DFT-r2SCAN predicts that HgZn7SeTe7 in Pm (-1% uniaxial strain along [001]) has a computed VBM–CBM gap of 1.03 eV.
HSE06@PBE predicts that Ge4SSe3 in Pm has a computed VBM–CBM gap of 1.32 eV. In experiments on GeS0.25Se0.75 (alloy, Pnma), the band gap is 1.27 eV (nanostructure, diffuse reflectance).
DFT-r2SCAN predicts that cubic perovskite AlLaO<sub>3</sub> ([110], [001] shear strain component = +1.5%) has a computed VBM–CBM gap of 3.80 eV. When unstrained AlLaO3 (R-3c) is measured, the band gap is 5.6 eV (single crystal, optical measurement).
HSE06@PBE predicts that Li<sub>2</sub>NbO<sub>6</sub>Ta in R-3 (ε_[0001] = +4.5%, uniaxial) has a computed VBM–CBM gap of 4.56 eV.
AM05 predicts that AgCuCl2 in P3m1 (+3.6% biaxial strain in the (0001) plane) has a computed VBM–CBM gap of 0.78 eV.
LAK gives Pd<sub>2</sub>SeTe in P-6m2 a computed VBM–CBM gap of 0.00 eV.
PBEsol+U predicts that MgO<sub>2</sub>Zn in R-3m (biaxial ε<sub>∥</sub> = -4.5%, (0001) plane) has a computed VBM–CBM gap of 3.04 eV. When Mg0.5Zn0.5O (alloy) is measured, the band gap is 4.5 eV (film, metastable solid solution).
DFT-r2SCAN gives HfO<sub>8</sub>Si<sub>2</sub>Zr in I-4m2 a computed VBM–CBM gap of 5.24 eV.
r²SCAN+rVV10 gives a 2D slab of AsGe<sub>2</sub>V (in-plane ε<sub>xx</sub> = ε<sub>yy</sub> = +1%) a computed VBM–CBM gap of 0.00 eV.
B3LYP predicts that rock-salt CaS in Fm-3m has a computed VBM–CBM gap of 3.94 eV. In the lab, it shows a band gap of 4.41 eV.
GW (G0W0@LDA) predicts that 2H-SiC in P63mc (+0.5% biaxial strain in the (0001) plane) has a computed VBM–CBM gap of 3.26 eV. Experimentally, unstrained SiC (2H, P63mc) has a band gap of 3.2 eV.
DFT (LDA) gives Si<sub>3</sub>Sn in R-3m (in the GeSi<sub>3</sub> lattice) a computed VBM–CBM gap of 0.00 eV.